Simulation summary

[HSE06+D3(BJ)] Hf₃Zr₂Se₇Te₃ [No. 156]: density of states within about 0.4 eV of the Fermi level = 0.114 states/eV per atom
[BLYP] YNi₄B [No. 191], biaxially strained by +1% in the (0001) plane: density of states within about 0.4 eV of the Fermi level = 0.585 states/eV per atom
[r2SCAN] ScTiHf₂Pd₁₂ [No. 139], -1% uniaxial strain parallel to [100]: density of states within about 0.4 eV of the Fermi level = 0.149 states/eV per atom, energy relative to the unstrained cell = 1.239 meV/atom, uniaxial stress, positive in tension = -2.598 GPa
[HSE06] AlGaNAs [Pmm2], Pmm2 order with 22% unlike pairs: density of states within about 0.4 eV of the Fermi level = 0.079 states/eV per atom
[r2SCAN] TiNbCo2Cu [Ama2]: density of states within about 0.4 eV of the Fermi level = 0.772 states/eV per atom, energy relative to the Pmc21 order = -2.599 meV/atom
[OFR2] ZnNi₃O₄ [No. 223]: density of states within about 0.4 eV of the Fermi level = 0.303 states/eV per atom
[HSE06] Hf₃ZrPd₄Ge₄ [No. 8], -0.5% uniaxial strain parallel to [100]: density of states within about 0.4 eV of the Fermi level = 0.202 states/eV per atom
[r2SCAN] Mn₂CoNi₉ [No. 123]: density of states within about 0.4 eV of the Fermi level = 0.738 states/eV per atom, spin polarisation near the Fermi level = -56.99 %, largest spin moment on one atom = 3.651 μB
[PBEsol] FeO [P63/mmc], spins parallel: density of states within about 0.4 eV of the Fermi level = 0.638 states/eV per atom, spin polarisation near the Fermi level = -85.15 %, largest spin moment on one atom = 3.582 μB; vs measured: FeO (Fm-3m): ordered moment 4.03 μB (for Fe, for the composition Fe₀.₉₉O, at 8 K, by neutron diffraction, on a powder)
[MVS] CrN [I4/mmm], +2% biaxial strain in the (110) plane, other dimensions held: density of states within about 0.4 eV of the Fermi level = 0.197 states/eV per atom, largest spin moment on one atom = 2.729 μB; vs measured: unstrained CrN (phase not stated): ordered moment 2.36 μB (for Cr, 4.2 K, low-temperature distorted phase, neutron diffraction)
[PBEsol] Ti₉Al₃C₂N [No. 164], (10-10) plane strained biaxially by -3.6%, remaining dimensions unchanged: density of states within about 0.4 eV of the Fermi level = 0.675 states/eV per atom, energy relative to the unstrained cell = 48.80 meV/atom, mean in-plane stress, positive in tension = -16.73 GPa
[PBEsol] Co₂AgCu [No. 119]: density of states within about 0.4 eV of the Fermi level = 0.828 states/eV per atom, spin polarisation near the Fermi level = -54.27 %, largest spin moment on one atom = 1.595 μB, energy relative to the P4mm order = 11.72 meV/atom
[r2SCAN] Ti₂RuNi₂Si₅ [No. 123]: density of states within about 0.4 eV of the Fermi level = 0.454 states/eV per atom
[v2-sregTM] CrV₂MoN₄ [No. 164], P-3m1 atomic arrangement with 18% mixed pairs: density of states within about 0.4 eV of the Fermi level = 0.377 states/eV per atom
[LDA] ZrTi₇N₄ [No. 38], +2.4% uniaxial strain parallel to [100]: density of states within about 0.4 eV of the Fermi level = 0.563 states/eV per atom
[r2SCAN] Ta2Mo9 [C2/m], +1.5% shear strain between [001] and [010]: density of states within about 0.4 eV of the Fermi level = 0.480 states/eV per atom, energy relative to the unstrained cell = 1.193 meV/atom, shear stress = 1.592 GPa
[MGGAC] TaTi₂O₆ [No. 162], P-31m atomic arrangement with 33% mixed pairs: density of states within about 0.4 eV of the Fermi level = 0.393 states/eV per atom, spin polarisation near the Fermi level = 63.15 %, largest spin moment on one atom = 0.442 μB
[HSE06+D3(BJ)] TaTi₄S₇Se₃ [No. 156], using the TaSn₄S₇Se₃ cell parameters: density of states within about 0.4 eV of the Fermi level = 0.317 states/eV per atom
[HSE06] Mn₃CoFe₆Ni₆ [No. 107]: density of states within about 0.4 eV of the Fermi level = 0.281 states/eV per atom, spin polarisation near the Fermi level = -35.08 %, largest spin moment on one atom = 3.790 μB
[HSEsol] Mg₂Pd₅Ag₃Au₂ [No. 8], at 7.5 GPa: density of states within about 0.4 eV of the Fermi level = 0.246 states/eV per atom
[PBEsol] HfMo₃Se₂Te₆ [No. 156], -2.4% uniaxial strain parallel to [0001]: density of states within about 0.4 eV of the Fermi level = 0.243 states/eV per atom
[r2SCAN] V3Se4 [P-1], +2.25% uniaxial strain along [100] (remark: doubtful): density of states within about 0.4 eV of the Fermi level = 0.532 states/eV per atom, largest spin moment on one atom = 2.036 μB
[r²SCAN+D3(BJ)] MoNbS₄ [No. 38]: density of states within about 0.4 eV of the Fermi level = 0.367 states/eV per atom
[LAK] Zr₄NiIn [No. 124], at 6 GPa: density of states within about 0.4 eV of the Fermi level = 1.227 states/eV per atom